Calculated properties

calcium phosphide (P-3m1), -2% axial strain in the [11-20] direction by GW (G0W0 from PBE) => calculated E_g 2.14 eV
ordered In0.5Al0.5P (Pmc21) by PBEsol => calculated E_g 1.41 eV [observed: In0.5Al0.5P (zincblende random alloy, F-43m): smallest direct gap = 2.6 eV (film, low-temperature optical absorption)]
Ca2TiVO6 (P4/mmm) by SevenNet-l3i5 (machine-learned potential) (remark: without LO-TO splitting) => maximum zone-center phonon frequency (no LO-TO splitting) 673 1/cm
Na4ZnTe2Cl2 (I4/mmm) by PBE => formation enthalpy -1.05 eV per atom
Ga5AlP4As2 (P3m1), +0.8% axial strain in the [11-20] direction by PET-OMat-S (machine-learned potential) => atomic volume 22.3 A^3/atom
Hf2P3I3 (Pm), biaxially strained by +0.8% in the (001) plane by PBE => calculated E_g 0.00 eV
rock-salt silver chloride (Fm-3m), relaxed from P21/m by GFN1-xTB (tight binding) => atomic volume 21.7 A^3/atom [observed: volume = 21.33 Å³/atom (diffraction)]
tungsten hexachloride (Im-3m), biaxially strained by +1% in the (001) plane, cell otherwise fixed by r²SCAN+rVV10 => nearest-neighbor distance averaged over all atoms 2.290 Å, minimum first-shell distance around W 2.288 Å, distance from W to its farthest first-shell neighbor 2.291 Å
magnesium tin nitride (R3m), biaxially strained by +1% in the (11-20) plane by LDA => calculated E_g 0.00 eV [observed: unstrained MgSnN2 (alloy, Fm-3m): band gap = 2.3 eV]
ordered W0.4Mo0.6 (C2/m), +0.75% axial strain in the [100] direction by PBE => DOS near E_F (about ±0.2 eV) 0.545 states/eV per atom
AgAuCu3Al5 (Cm) by PBE => unit-cell parameter a 12.39 Å, unit-cell parameter b 4.185 Å, cell length c 7.358 Å, ρ 6.702 g/cm3, nearest-neighbor distance averaged over all atoms 2.514 Å, conventional unit-cell parameter β 125.0 deg
BiInSb2Te6 (Cm), +2% axial strain in the [010] direction by PBE+D3(BJ) => strain-induced change in total energy 1.783 meV per atom, uniaxial stress (+ tensile, − compressive) 0.904 GPa
ordered Hf0.5Zr0.5F4 (C222) by PET-MAD-S 1.6+D3(BJ) (machine-learned potential) => lowest q = 0 optical phonon frequency ν_opt (minus sign if imaginary) 105.3 1/cm
RbK2Mn3F9 (P63/mmc) by r²SCAN => largest atomic spin magnetic moment 4.590 μB
CsAgMgSe2 (P-4m2) by GW (G0W0 from PBE) => calculated minimum direct energy gap 1.135 eV
ordered Ga0.25Al0.75As (Amm2), +1.5% axial strain in the [100] direction by GFN1-xTB (tight binding) => strain-induced change in total energy 1.159 meV per atom, uniaxial stress (+ tensile, − compressive) 1.089 GPa
Sc3V3Bi2 (Amm2), pressurized to 2 GPa by PET-OMat-S (machine-learned potential) => atomic volume 19.8 A^3/atom
VGeSi (Fdd2), +1.5% uniaxial strain along [100], other dimensions held by r²SCAN => calculated E_g 0.00 eV
Ba2SrTi3O9 (Pmm2), +0.5% uniaxial strain along [100] by SevenNet-l3i5+D3(BJ) (machine-learned potential) => atomic volume 12.7 A^3/atom
yttrium monofluoride, sheet by r²SCAN => workfunction 2.81 eV
Ti2CS2 (I4/mmm) by LDA (VWN) (remark: doubtful) => DOS near E_F (about ±0.2 eV) 0.283 states/eV per atom
BaPbHf2O6 (I4mm) by LDA => formation enthalpy -3.26 eV per atom
Cs2SnPbCl3Br3 (Pm), at 3 GPa by LDA => average electron effective mass 0.21 m₀
kyanite (Al2SiO5) (P-1), +3% uniaxial strain along [001], other dimensions held by PBE => average electron effective mass 0.39 m₀